HSE06 gives Al2Cu3Ag2 in C2/m, #12 (-1% uniaxial strain along [001]) a mean atomic volume of 14.3 A^3/atom. r2SCAN predicts that CdMgSi2Sb3As in P1, #1 has a mean atomic volume of 28.5 A^3/atom. PET-OMat-S+D3(BJ) (machine-learned potential) predicts that MgHgZn2S4 in I-42m has a mean atomic volume of 21.6 A^3/atom. PET-OMAD-S (machine-learned potential) predicts that InTl3K2Br6 in C2, #5 (+1% biaxial strain in the (001) plane) has a mean atomic volume of 35.2 A^3/atom. LDA gives CsKCaBrI3 in Imm2 a mean atomic volume of 41.6 A^3/atom. optPBE-vdW predicts that GaInIr2 in P4/mmm, #123 has a mean atomic volume of 15.9 A^3/atom. PBEsol predicts that LaK2RbBr6 in R3, #146 (-0.5% biaxial strain in the (0001) plane) has a mean atomic volume of 40.4 A^3/atom. LDA predicts that Ca4Ba2P2SbAs in I4mm, #107 has a mean atomic volume of 34.9 A^3/atom. PBEsol predicts that AuPt2Hf in P4/mmm, #123 has a mean atomic volume of 16.5 A^3/atom. PBEsol predicts that ZnLiNaGeSe4 in Pc, #7 has a mean atomic volume of 25.2 A^3/atom. r2SCAN+rVV10 gives MgRbSbCl6 in P312, #149 a mean atomic volume of 30.7 A^3/atom. PET-OMat-S (machine-learned potential) predicts that Sn3MoS6Se2 in C2/m, #12 has a mean atomic volume of 25.2 A^3/atom. In experiments on LiF (Fm-3m), the volume is 8.17 Å³/atom (diffraction). HSE06 predicts that LiF in Fm-3m, #225 has a mean atomic volume of 8.1 A^3/atom. HSE06 predicts that ZnInAlS4 in I-4 (+3% biaxial strain in the (100) plane) has a mean atomic volume of 23.6 A^3/atom. GFN1-xTB (tight binding) gives SiGe in C2/c a mean atomic volume of 23.1 A^3/atom. As measured, AlCuO2 (R-3m) has a volume of 10.04 Å³/atom (diffraction). r2SCAN predicts that delafossite AlCuO2 in R-3m, #166 has a mean atomic volume of 9.9 A^3/atom. PBEsol predicts that CaGeF4 in Amm2, #38 has a mean atomic volume of 13.8 A^3/atom. Experiment gives unstrained AlK3P2 (P-1) a volume of 29.67 Å³/atom (diffraction). vdW-DF-cx predicts that AlK3P2 in Ibam, #72 (+1.6% biaxial strain in the (001) plane) has a mean atomic volume of 29.3 A^3/atom. Experiment gives unstrained Li2O (Fm-3m) a volume of 8.23 Å³/atom (diffraction). rigid-ion Morse (force field) predicts that antifluorite Li2O (+1.6% biaxial strain in the (110) plane) has a mean atomic volume of 8.4 A^3/atom. rMS-RPBEl gives Ni2HfB2 in I4/mmm, #139 a mean atomic volume of 10.1 A^3/atom. PET-MAD-S 1.6 (machine-learned potential) gives Al3GaSc2 in R-3m, #166 a mean atomic volume of 17.5 A^3/atom. In the lab, unstrained AgTi (P4/mmm) shows a volume of 17.17 Å³/atom (diffraction). EAM (force field) predicts that gamma-CuTi-type AgTi (+0.8% uniaxial strain along [110]) has a mean atomic volume of 17.7 A^3/atom. HSE06 gives Pb2Si3C3 in Pm, #6 a mean atomic volume of 16.1 A^3/atom. PBEsol predicts that Nb2PtCu in I4/mmm has a mean atomic volume of 15.2 A^3/atom. PET-OMat-S (machine-learned potential) gives GaAlSc in Cmcm, #63 a mean atomic volume of 18.4 A^3/atom. HSE06 gives HfLu2N3 in P-3m1, #164 a mean atomic volume of 12.7 A^3/atom. r2SCAN predicts that LuAcO2Se in C2/m, #12 has a mean atomic volume of 19.6 A^3/atom. SG4 gives Zn3CdMgSe5 in R3m, #160 a mean atomic volume of 24.2 A^3/atom. LDA predicts that PbCs2Cl2At2 in I4/mmm, #139 (-2% uniaxial strain along [110]) has a mean atomic volume of 40.7 A^3/atom. SCAN+rVV10 predicts that Pb2GeTe2F2 in P-4m2 has a mean atomic volume of 25.2 A^3/atom. PBEsol predicts that BaSrLaTaO6 in R3 has a mean atomic volume of 15.4 A^3/atom. MACE-MPA-0 (machine-learned potential) gives SnZnAgRu in F-43m, #216 a mean atomic volume of 16.4 A^3/atom.